First-principles data

## YAgPb2S4 (P2/m), on the lattice of YAgSn2S4
DFT-PBEsol results
remark: doubtful
orientationally averaged electronic relative permittivity εr,∞: 12.06
directionally averaged long-wavelength refractive index: 3.473

## monoclinic Cd3BiClI2 (Pm)
AM05 results
ΔEf: -0.49 eV/atom

## tetragonal AuCd2AlS4 (I-42m)
DFT-PBEsol results
volume: 22.5 Å³ per atom

## rhombohedral Pb2Hg2Zn3Te7 (R3m)
DFT-r2SCAN results
direction-averaged hole mass mh (harmonic mean): 0.501 m₀

## NbNi (Cmcm)
mTASK results
calculated bandgap: 0.00 eV

## trigonal MgPb2SSe2 (P3m1)
B3LYP results
remark: doubtful: this method may have relaxed the cell to another structure than the given one
calculated Eg (direct): 1.970 eV

## BaNi3Li2 (P6/mmm)
DFT-HSE06 results
volume: 15.7 Å³ per atom

## monoclinic Sr2Zn3CdO6 (C2), at the lattice parameters of Ba2Zn3CdO6
DFT-HSE06 results
remark: without LO-TO splitting
top zone-centre optical mode: 588 1/cm

## tetragonal BaSrCa2O4 (P4/mmm)
DFT-r2SCAN results
volume: 16.9 Å³ per atom

## hexagonal WN (P6_3mc)
DFT-r2SCAN results
electronic density of states near the Fermi level (within about 0.2 eV): 0.668 states/eV per atom
average Fermi velocity: 4.058 10⁵ m/s
direction-averaged Drude plasma frequency: 5.462 eV
basal-plane Drude plasma energy ħω_p: 4.785 eV
ħω_p,c: 6.610 eV
(ρλ)_avg over directions: 7.844 10⁻¹⁶ Ω m²

## VSiC2 (Pmn21), on the lattice of WSiC2
DFT (LDA) results
electronic density of states near the Fermi level (within about 0.2 eV): 0.772 states/eV per atom
highest spin moment of any atom: 0.000 Bohr magnetons

## trigonal HfPtS4 (P-3m1), ε_biax = +2% in the (0001) plane
SevenNet-0+D3(BJ) (machine-learned potential) results
volume: 19.7 Å³ per atom

## rhombohedral Sb2Se2Te (R3m), under uniaxial strain of -1.2% in the [1-100] direction
LC-ωPBE results
calculated bandgap: 4.50 eV

## triclinic Sn2Ge2Te3Se5 (P1)
PET-MAD-S 1.6 (machine-learned potential) results
G_VRH: 10.76 GPa
aggregate Young's modulus Y (VRH): 27.82 GPa
highest Γ-point phonon frequency of the simulation cell: 286.3 1/cm
ΔH_mix relative to SnGeSe4 (P-42c) and SnGeTe4 (P-42c): 3.529 meV atom⁻¹
Poisson's ratio νH in the Hill approximation: 0.293
aggregate compressional wave velocity VP: 2.711 km s⁻¹

## tetragonal Sr4ZnAu (P4/mmm)
DFT-r2SCAN results
ΔEf: -0.26 eV/atom

## orthorhombic SrCa3Te2S2 (Cmmm)
v2-sregTM results
remark: doubtful
me*: 0.36 m₀

## rhombohedral W2N (R-3m), external pressure of 8 GPa
SCAN+rVV10 results
volume: 11.7 Å³ per atom

## GeBi2Se4 (R-3m)
LDA (VWN) results
direction-averaged hole mass mh (harmonic mean): 0.260 m₀

## monoclinic Sc4SiO8 (C2/m)
SevenNet-l3i5 (machine-learned potential) results
G_VRH: 48.65 GPa
aggregate Young's modulus Y (VRH): 129.8 GPa
Poisson's ratio νH in the Hill approximation: 0.334
aggregate compressional wave velocity VP: 7.282 km s⁻¹
polycrystalline transverse sound velocity: 3.638 km s⁻¹
Debye temperature from elastic constants: 535.7 K

## monoclinic IO2F (Cc), ε_biax = +1% in the (010) plane
PET-OMat-S+D3(BJ) (machine-learned potential) results
lowest zone-centre optic mode frequency (negative when imaginary): 82.10 1/cm

## D022 MoNi3
MACE-MPA-0 (machine-learned potential) results
volume: 12.0 Å³ per atom
experiment: MoNi3 (Pmmn): volume 11.90 Å³/atom (diffraction)

## orthorhombic BaAlGaSe4 (Ama2)
MACE-MPA-0 (machine-learned potential) results
volume: 30.0 Å³ per atom

## AgAuGa2Se4 (P2/m)
DFT-r2SCAN results
orientationally averaged electronic relative permittivity εr,∞: 4.769
directionally averaged long-wavelength refractive index: 2.184

## Pt5Sn (C2/m)
r2SCAN-L results
volume: 16.4 Å³ per atom